Simulation summary

Calculations on ScSb2O4Cl [P4/mmm] with SevenNet-l3i5 (machine-learned potential) yield a lowest optical phonon at the zone centre (negative if imaginary) of 58.26 cm⁻¹. With DFT (LDA), we obtain for LiO2Br [P42/ncm] (remark: doubtful: it relaxed to a cell whose proportions differ from the given one's by over 8%) a calculated smallest direct gap of 1.128 eV. With DFT-PBEsol, we obtain for AlSb (aluminium antimonide) [P63/mmc] a volume of 23.1 Å³/atom. As measured, AlSb (F-43m) has a volume of 28.86 Å³/atom (diffraction). Calculations on IrSnTe4 [P2/m] with DFT (LDA) yield a volume of 26.4 Å³/atom.